DFT results

We ran DFT (r2SCAN) on Ti3Pt2C2 [R-3m] and found that its formation energy is -0.89 eV per atom.
We ran DFT (r2SCAN) on w-boron arsenide and found that its calculated energy gap is 1.33 eV. When BAs (cubic (zinc blende), F-43m) is measured, the band gap is 1.82 eV (single crystal, 300 K, UV-visible absorption).
When the (11-20) face of Al4 Au3 Pd3 Zn2 [P-3m1] (slab: large) is calculated with BEEF-vdW, on RPBE's structures, the H adsorption energy (BEEF-vdW) is 0.28 eV, the CO adsorption energy (BEEF-vdW) is -0.49 eV and the BEEF-vdW adsorption energy difference E_ads(H) − E_ads(CO) is 0.77 eV.
When Mo2 S4 V1 [C2/m] is calculated with DFT (r2SCAN), the incompressibility is 98 GPa.
When the (001) face of Nb5 Pb2 Te2 [I4/mmm] is calculated with r2SCAN+rVV10, the γ_surf is 0.29 J m⁻².
We ran r2SCAN+U on zinc orthovanadate [P4_332] and found that its net magnetization is 0.00 Bohr magnetons per atom.
We ran DFT (r2SCAN) on Cr3 Ge1 Hg1 Ru2 [P4/nmm] (remark: the magnetic order is undecided) and found that its maximum on-site magnetic moment is 2.28 Bohr magnetons, its magnetisation μ_0M is 0.13 T and its unsigned degree of spin polarisation at E_F is 42 %.
We ran DFT (r2SCAN) on Au3Ti6N4 [P3m1] and found that its calculated energy gap is 0.00 eV.
When C3 Si2 Ti4 [P-3m1] is calculated with DFT (r2SCAN), the net magnetization is 0.00 Bohr magnetons per atom.
When tuite (tricalcium phosphate) is calculated with DFT (r2SCAN), the self-trapped hole level depth is 2.54 eV, the hole self-trapping energy is 0.98 eV and the O-centered hole polaron level depth is 2.54 eV.
We ran DFT (r2SCAN) on Ba1 S3 Th1 [Pnma] and found that its shear modulus of elasticity is 26 GPa and its modulus of elasticity is 68 GPa.
When the (130) face of Bi2 O1 Sr3 [Cmcm] is calculated with r2SCAN+rVV10, the γ_surf is 0.60 J m⁻².
We ran r2SCAN+rVV10 on In1 Nb1 [P4/nmm] and found that its formation energy is -0.02 eV per atom.
When the (001) surface of Ni7Pt4Te [I4/mmm] is calculated with DFT (r2SCAN), the γ_surf is 0.07 J m⁻².
We ran r2SCAN+rVV10 on Cl4 Cu1 Ga1 [P-42c] and found that its hole self-trapping energy is 0.21 eV, its self-trapped hole level depth is 0.54 eV and its hole polaron hopping barrier is 0.08 eV.
When ZnAl2As2Te [Cmc21] is calculated with DFT (r2SCAN), the effective electron mass m_n* in the direction of lowest mass is 0.17 m_0, the maximum directional electron effective mass is 0.53 m_0, the energy separation to the next conduction band at the CBM is 0.23 eV, the smallest splitting between the lowest and next conduction bands near the conduction band minimum is 0.22 eV, the magnitude of the exchange splitting of the conduction band edge is 0.00 eV and the hole effective mass in the lightest direction is 0.38 m_0.